Calculated properties

NiAs-type MoN by GGA-PBE -> volume 10.1 Å³ per atom; vs measured: MoN (P63mc): volume 10.01 Å³/atom (diffraction)
VCoNiSi [I-4m2], at a pressure of 16 GPa by GGA-PBE -> volume 10.8 Å³ per atom
Ta5Ti2C6Si [R3m] by GGA-PBEsol -> volume 11.5 Å³ per atom
beta-Si3N4 [P63/m] by PET-OMat-S (machine-learned potential) -> volume 10.6 Å³ per atom; vs measured: volume 10.39 Å³/atom (200 K, diffraction)
PdNi2Si3 [P4mm], +2% uniaxial deformation along [100] by MACE-MPA-0 (machine-learned potential) -> volume 12.5 Å³ per atom
cubic perovskite SrNbO3, (001) biaxial strain, ε = -1% by r²SCAN -> volume 13.0 Å³ per atom; vs measured: unstrained SrNbO3 (Pnma): volume 13.07 Å³/atom (diffraction)
zinc-blende GaN [F-43m], +1.2% biaxial strain in the (110) plane by GGA-PBEsol -> volume 11.6 Å³ per atom; vs measured: unstrained GaN (P63mc): volume 11.52 Å³/atom (diffraction)
LaAl3C3 [P63/mmc], at a pressure of 3 GPa by GGA-PBEsol -> volume 13.0 Å³ per atom
AlB7N8 [Cm] by r²SCAN+D3(BJ) -> volume 9.6 Å³ per atom
Sc5In2N7 [C2/m], (010) biaxial strain, ε = +1.6% by SevenNet-0 (machine-learned potential) -> volume 12.1 Å³ per atom
Al2TeSe [R3m] by r²SCAN+D3(BJ) -> volume 28.0 Å³ per atom
CrNbS4 [P-6m2], (0001) biaxial strain, ε = +1% by rVV10 (remark: doubtful) -> volume 18.6 Å³ per atom
Ga5P3As2 [I-4m2] by GFN1-xTB (tight binding) -> volume 23.1 Å³ per atom
Ba2AgO6I [Fm-3m] by MACE-MPA-0 (machine-learned potential) -> volume 15.9 Å³ per atom
Fe2GaO4 [Imma] by PBE+U -> volume 11.0 Å³ per atom
MnFePd3Ni3 [P-4m2], (100) biaxial strain, ε = -0.8% by GGA-PBEsol -> volume 12.4 Å³ per atom
Bi3SbO7 [P-1] by SevenNet-0+D3(BJ) (machine-learned potential) -> volume 14.8 Å³ per atom; vs measured: volume 14.88 Å³/atom (diffraction)
zinc-blende HfC by rSCAN -> volume 15.9 Å³ per atom
EuZn2Ge2 [P4/nmm], (110) biaxial strain, ε = +4.5% by PET-OMat-S (machine-learned potential) -> volume 21.3 Å³ per atom
NbN [P63mc] by GGA-PBE -> volume 13.1 Å³ per atom; vs measured: NbN (Fm-3m): volume 10.52 Å³/atom (diffraction)
PtPd2NiSi4 [Pm] by PET-OMat-S (machine-learned potential) -> volume 14.4 Å³ per atom
Bi2PtSnO6 [R-3] by GGA-PBEsol -> volume 14.3 Å³ per atom
In [I4/mmm] by RPBE -> volume 28.3 Å³ per atom; vs measured: volume 25.49 Å³/atom (diffraction)
YIn4N5 [Immm] by GGA-PBE -> volume 13.4 Å³ per atom